Crystal  Symmetry  System  Functional  Remark  Result  measured
N3 Sc2 Y1  C2/c, no. 15  -  r2SCAN meta-GGA  -  energy of formation -2.10 eV/atom  -
Cd3 Hg1 S2 Te2  Cm, no. 8  -  SevenNet-l3i5 (machine-learned potential)  -  volume 31.2 Å³/atom  -
GeSi7  P-43m  Al substituting for Si (next to 1 Ge and 3 Si), 1 in 28  DFT (PBEsol)  -  substitution energy 0.75 eV  -
TiNbO4  Cmmm  (010) surface, 6.8 Å film  DFT (PBE)  -  work function 4.13 eV  -
2H-tungsten disulphide  P6₃/mmc, no. 194  nanosheet, 1-layer-thick film  PW91  -  calculated band gap 1.89 eV  WS2 (single layer 1H, P63/mmc): band gap = 2.4 eV (monolayer, film)
Al1 As3 In2  I-4m2, no. 119  neutral V_In defect, 30-site supercell  DFT (PBE)  -  calculated gap between filled and empty levels 0.000 eV  -
12R-lead diiodide  -  nanosheet, 2-layer  PBE+D3(BJ)  -  ionization energy 6.24 eV  -
HgZnS2  P3m1  (11-20) surface, 7.9 Å film  DFT (PBE)  -  surface energy 0.17 J/m2  -
BiSbSeTe2  C2/m  sheet, 3 layers  PBE0@PBE  -  calculated smallest direct gap 0.924 eV  -
disilicon dinitride oxide (Si₂N₂O)  Cmc2₁, no. 36  neutral V_N defect, 30 atoms per supercell, pure elements as reference  DFT (PBE)  doubtful  defect formation energy 5.39 eV  -
Al3 Ga2 P1 Sb4 (11-20) surface  R3m, no. 160  8.5 Å thick layer  DFT (PBEsol)  -  electron affinity 4.20 eV  -
LaCeB4C4  P4/m  -  SevenNet-0 (machine-learned potential)  -  transverse speed of sound in a polycrystal 3.660 km/s; elastic Debye temperature 542.1 K  -
Nb2 Ta3 (001) surface  C2/m, no. 12  10.3 Å thick layer  DFT-LDA  -  calculated band gap 0.00 eV  -
Al1 Ga3 In2 N6  P31m, no. 157  -  DFT (PBEsol)  -  mean electron mass 0.14 m_e  -
titanium (Ti)  -  thin (001)-oriented layer, ca. 12 Å thick  DFT (PBE)  -  work function 4.04 eV  -
Ge4 Si7 Sn1  P1, no. 1  neutral Siᵢ defect, 24 atoms per supercell, pure elements as reference  PET-OMAD-S (machine-learned potential)  -  defect formation energy 3.07 eV  -
Cd2Hg2SeTe3  P3m1  (11-20) surface, 9.1 Å film  DFT (PBEsol)  -  mean distance to the nearest neighbour 2.711 Å; distance between the film's outermost nuclei 7.475 Å; shortest distance between two atoms 2.581 Å  -
GaNb4Se8  F-43m  -  GFN1-xTB (tight binding)  -  density of states within about 0.4 eV of the Fermi level 0.953 states/eV per atom  -
layered Li2MnO3  C2/m  P substituting for O (site 2 of 2), 1 in 18  r²SCAN+rVV10  -  net spin moment of the cell 1 μB; largest spin moment on one atom 2.523 μB  -
Ba3Sr3GaBiO2  P-4m2  neutral Ba vacancy (14-fold site), 30-atom cell, from the pure elements  PET-OMat-S (machine-learned potential)  -  defect formation energy 0.42 eV  -
Hg2 K1 (110) surface  Imma, no. 74  4.3 Å thick layer  DFT (PBEsol)  -  surface energy 0.33 J/m2  -
HfTaC2  P4/mmm  (110) surface, 9.0 Å film  DFT (PBEsol)  -  surface energy 1.78 J/m2  -
C2 Ge3 Si3  P3m1, no. 156  neutral V_Si defect (site 1 of 3), 32-site supercell  r2SCAN meta-GGA  -  largest shift of a host atom 0.236 Å  -
Au3 Co1 Cu2 Sn6  P-3m1, no. 164  -  PET-OMat-S (machine-learned potential)  -  elastic constant C44 32.37 GPa  -
Al1 As4 Ga4 P1  Cm, no. 8  neutral P_As defect (site 4 of 4), 30 atoms per supercell, pure elements as reference  PBEsol+D3(BJ)  doubtful: it includes the strain energy of another functional's geometry  defect formation energy -0.12 eV  -
Co1 Mo2 S4 (001) surface  C2/m, no. 12  10.8 Å thick layer  DFT (PBE)  -  surface energy 1.75 J/m2  -
Al2 Ni1 (11-20) surface  P-3m1, no. 164  7.0 Å thick layer  LDA (VWN)  doubtful: it includes the strain energy of another functional's geometry  surface energy 1.62 J/m2  -
C3 Ta2 Ti1 (10-10) surface  P-3m1, no. 164  10.8 Å thick layer  DFT (PBE)  -  density of states within about 0.2 eV of the Fermi level 0.308 states/eV per atom  -
Ge1 Ni1 Pt1 (100) surface  I-4m2, no. 119  3.9 Å thick layer  MACE-MPA-0 (machine-learned potential)  doubtful  surface energy 1.20 J/m2  -
In1 N2 Sc1 (110) surface  P4/mmm, no. 123  6.8 Å thick layer  DFT (PBEsol)  -  surface energy 1.06 J/m2  -
Ge1 Si2 Sn1  R3m, no. 160  -  DFT (PBE)  -  density 4.122 g/cm³; mean distance to the nearest neighbour 2.479 Å; lattice constant a 4.128 Å; lattice constant c 20.27 Å; mean distance from Si to its 4 nearest neighbours 2.531 Å; mean distance from Ge to its 4 nearest neighbours 2.482 Å  -
Pt1 S2 Se2 Sn1  C2/m, no. 12  nanosheet, 1-layer-thick film  vdW-DF2  -  calculated band gap 1.08 eV  -